Calculated properties

At the r²SCAN+rVV10 level, ReMo3Se8 (space group No. 44) shows a cell volume per atom of 21 Å³/atom.
At the PW91 level, NbTiO4 (space group No. 31) (remark: doubtful) shows an electronic density of states near the Fermi level (within about 0.4 eV) of 0.427 states/eV per atom.
At the DFT (PBEsol) level, dipotassium sodium hexafluoroaluminate (K2NaAlF6) (space group No. 225) (-2% equibiaxial strain in (111)) shows a lowest ω_opt(Γ) (< 0 if imaginary) of 32.79 cm-1, an average electronic part of the relative permittivity of 2.040, a static refractive index n(0) averaged over directions of 1.428 and a birefringence Δn (n_e − n_o) of 0.000. Experiment gives unstrained K2NaAlF6 (Fm-3m) a refractive index of 1.376 (at 589 nm).
According to SCAN, Au2CuSn3 (space group No. 12) (-3.6% equibiaxial strain in (100)) has a calculated VBM–CBM gap of 0.0 eV.
According to DFT-LDA, NbSSe (space group P-6m2) (+1.5% uniaxial strain along [1-100]) (remark: doubtful: the differences between the cells may be largely numerical noise or rounding) has an electronic density of states near the Fermi level (within about 0.2 eV) of 0.904 states/eV per atom.
According to DFT (PBEsol), Rh5Ga2As (space group Pbam) (+1% biaxial strain in the (100) plane) has a longest center-to-vertex distance in the Ga coordination polyhedron of 2.920 Å and a strain along the (100) plane normal of -1.196 %.
At the MACE-MPA-0 (machine-learned potential) level, ordered TlCl0.5I0.5 (space group No. 166) shows a ΔE_f of -1.0 eV per atom.
At the rigid-ion Morse (force field) level, SnGeSi2O8 (space group No. 47) (remark: without LO-TO splitting) shows a highest Γ-point phonon frequency of 1007 cm-1.
At the SevenNet-l3i5 (machine-learned potential) level, AgAl3 (space group C2/m) shows a cell volume per atom of 17 Å³/atom.
According to rigid-ion Morse (force field), ordered Mg0.125Zn0.875O (space group No. 160) (-1.5% equibiaxial strain in (10-10)) has a strain energy of 2.894 meV/atom and an average of the two in-plane principal stresses (tension taken as positive) of -2.624 GPa.
According to r2SCAN meta-GGA, AgInAsCl (space group No. 156) (+2% equibiaxial strain in (0001)) has a strain along the (0001) plane normal of -1.706 %.
At the DFT (PBE) level, ZrO2 (space group P42/nmc) (+3% uniaxial strain along [110]) shows an average electronic part of the relative permittivity of 5.545 and a static refractive index n(0) averaged over directions of 2.355. In experiments on ZrO2 (tetragonal, P42/nmc), the refractive index is 2.05 (film, visible region, approximate). In experiments on unstrained ZrO2 (tetragonal, P42/nmc), the electronic permittivity is 4.9 (orientation average).
At the HSE03 level, SrAl2PbO6 (space group No. 123) shows a calculated VBM–CBM gap of 0.0 eV.
According to DFT (PBEsol), Co2AgAu (space group No. 187) (+2.25% uniaxial strain parallel to [1-100]) has an electronic density of states near the Fermi level (within about 0.2 eV) of 1.224 states/eV per atom, a degree of spin polarisation around E_F of -74.85 %, a max. atomic spin moment m_s of 1.861 μB, a strain energy of 3.222 meV/atom and a uniaxial stress σ (positive in tension) of 3.308 GPa.
At the PET-OMAD-S (machine-learned potential) level, LuInAl2As4 (space group No. 123) shows a bulk modulus B_0 of 76 GPa.
According to PET-OMat-S+D3(BJ) (machine-learned potential), ZnCdBi4O12 (space group No. 6) (-1.6% equibiaxial strain in (100)) has a cell volume per atom of 14 Å³/atom.
At the GW (G₀W₀@PBE) level, TiSiC2 (space group P3m1) shows a calculated VBM–CBM gap of 1.7 eV.
According to DFT (PBE), ZrSeTe (space group No. 187) (using the MoSeTe cell parameters) has a calculated VBM–CBM gap of 0.0 eV.
According to DFT-LDA, CuAsPCl (space group No. 156) (remark: doubtful: the gap is so narrow that the bands may be inverted) has an electron effective mass of 0.20 m_0.
At the DFT (PBE) level, Ba2ScNbO6 (space group No. 123) (+1% [110] uniaxial strain, lateral dimensions fixed) shows a strain energy of 1.102 meV/atom and a uniaxial stress σ (positive in tension) of 2.700 GPa.
At the DFT (PBE) level, CdNiSi2O6 (space group No. 15) shows a theoretical density of 4.680 g/cm³, a mean nearest-neighbour distance of 1.739 Å, a cell length a of 9.948 Å, a unit cell dimension b of 9.068 Å, a c lattice constant of 5.381 Å and a lattice angle β of the conventional cell of 109.1 °.
At the RPBE level, silicon carbide (SiC) (space group No. 186) shows a calculated minimum vertical band gap of 3.142 eV. In the lab, SiC (3C, F-43m) shows a smallest direct gap of 6.0 eV (298 K).
According to r2SCAN meta-GGA, ZrAl (space group No. 166) (using the TiAl cell parameters) has a calculated VBM–CBM gap of 0.0 eV. Experiment gives unstrained ZrAl (Cmcm) a band gap of 0 eV (metallic, no gap).
At the PET-OMat-S+D3(BJ) (machine-learned potential) level, ordered Zn0.5Hg0.5I2 (space group No. 115) (-1.2% equibiaxial strain in (001)) shows a cell volume per atom of 37 Å³/atom.
According to RPBE, ordered InAs0.75Sb0.25 (space group No. 8) (+1.6% uniaxial strain parallel to [100]) has a calculated VBM–CBM gap of 0.0 eV.
According to DFT (PBE), RuCoNiGe6 (space group No. 156) has an electronic density of states near the Fermi level (within about 0.2 eV) of 0.446 states/eV per atom.
According to PBEsol+D3(BJ)-ATM, zinc selenide (ZnSe) (space group No. 129) (-1.5% equibiaxial strain in (001)) (remark: without LO-TO splitting) has a highest Γ-point phonon frequency of 253 cm-1. Experiment gives unstrained ZnSe (zincblende, F-43m) a highest zone-centre phonon of 207 cm⁻¹ (Raman scattering).
According to SCAN, a 2D slab of TaMoS2Se2 (remark: doubtful) has an electronic density of states near the Fermi level (within about 0.2 eV) of 0.388 states/eV per atom.
According to DFT (PBEsol), Fe2OSe (space group No. 65) has a longest center-to-vertex distance in the Fe coordination polyhedron of 1.920 Å.
According to DFT (PBEsol), Ti2WNiSi4 (space group No. 6) (+2.4% (001) biaxial strain, out-of-plane dimension fixed) (remark: doubtful) has a strain energy of 19.28 meV/atom.
According to r2SCAN meta-GGA, VAsF (space group Cmmm) has a net magnetic moment μ of 0.1 μB per atom.
At the DFT (PBEsol) level, Mg2CdZnO4 (space group Pm) (-1% biaxial strain in the (001) plane) shows a cell volume per atom of 13 Å³/atom.